Compound & Symmetry & System & Theory & Remark & Result & measured \\
\hline
ThCoAl4 & Cmcm, no. 63 & - & PBEsol & - & volume 18 Å3/atom & - \\
In3AlP4 & P-4m2 & - & GFN1-xTB (tight binding) & - & volume 25 Å3/atom & - \\
In3AlP2As2 & Cm, no. 8 & (001) in-plane biaxial strain of -2% & PBEsol & - & volume 25 Å3/atom & - \\
LiAc4HgGe2 & R-3m, no. 166 & - & rev-vdW-DF2 & - & density of states N(E) averaged over approximately EF ± 0.2 eV 0.985 states/eV per atom & - \\
Sc2GaAlO6 & R3, no. 146 & - & MACE-MPA-0 (machine-learned potential) & - & B0 187 GPa & - \\
YNiPb3 & Cmmm & - & PET-OMat-S (machine-learned potential) & - & lowest Γ-point phonon frequency excluding acoustic modes (imaginary reported as negative) -44.88 1/cm & - \\
IrPd2NiGe2 & P-4m2 & +1.6% uniaxial strain along [001] & LDA & - & density of states N(E) averaged over approximately EF ± 0.2 eV 0.391 states/eV per atom & - \\
VSi5C6 & P3m1 & spins alternating (0001) planes & PBEsol & - & net magnetization 0.0 μB per atom & - \\
ordered Sc0.5Al0.5N & R-3m, no. 166 & - & rSCAN & - & effective mass of electrons 0.38 m0 & - \\
K2Fe6O7 & Pnnm, no. 58 & - & r2SCAN & - & net magnetization 0.0 μB per atom & - \\
Al3P2As & P3m1, no. 156 & - & r2SCAN & without LO-TO splitting & maximum zone-center phonon frequency (no LO-TO splitting) 443 1/cm & - \\
TaMo2N3 & P-6m2, no. 187 & - & r2SCAN & - & volume 10 Å3/atom & - \\
Mg2Zn2S3Se & Amm2, no. 38 & (100) in-plane biaxial strain of -2% & optB88-vdW & - & effective mass of electrons 0.19 m0 & - \\
FePtNi2 & Pmm2, no. 25 & - & EAM (force field) & - & lowest Γ-point phonon frequency excluding acoustic modes (imaginary reported as negative) 93.74 1/cm & - \\
Rh3Cu3In2 & R-3m & - & SevenNet-l3i5 (machine-learned potential) & - & lowest Γ-point phonon frequency excluding acoustic modes (imaginary reported as negative) 48.35 1/cm & - \\
MnP-type IrSi & Pnma & - & PBE & - & volume 14 Å3/atom & volume = 13.99 Å³/atom (diffraction) \\
CsRbSnCl6 & F-43m, no. 216 & - & LDA & - & volume 27 Å3/atom & - \\
YLuCl6 & - & 2D form, under an in-plane biaxial strain of +1.5% & PBEsol & - & calculated energy band gap 5.2 eV & - \\
SnO & Pmn21 & -3% biaxial strain in the (010) plane, other dimensions held & LAK & - & calculated lowest direct band-gap energy E_dir 2.158 eV & unstrained SnO (P4/nmm): smallest direct gap = 2.5 eV \\
ordered NaBr0.75Cl0.25 & Pm-3m, no. 221 & - & r2SCAN & - & hole conductivity effective mass (directional harmonic mean) 1.091 m0 & - \\
Ag5Cl4Br & C2/m & +3% biaxial strain in the (001) plane, other dimensions held & GFN1-xTB (tight binding) & - & calculated energy band gap 1.8 eV & - \\
ordered PtGe0.25Si0.75 & P21/m, no. 11 & at 10 GPa & PBE & - & calculated energy band gap 0.0 eV & - \\
TaV2MoO6 & R3, no. 146 & - & PBEsol & doubtful: it includes the strain energy of another functional's geometry & formation energy -2.2 eV atom⁻¹ & - \\
Nb4Te3 & R-3m, no. 166 & - & rVV10 & - & formation energy 0.2 eV atom⁻¹ & - \\